In the lab, unstrained InP (F-43m) shows a volume of 25.03 Å³/atom (diffraction). According to PBEsol, zincblende InP (F-43m) (+1.5% biaxial strain in the (001) plane) has an atomic volume of 25.7 Å^3/atom.

When unstrained PbSe (Fm-3m) is measured, the volume is 28.67 Å³/atom (298 K, diffraction). At the PBEsol level, rocksalt PbSe (Fm-3m) (+4.5% uniaxial strain along [001]) shows an atomic volume of 29.4 Å^3/atom.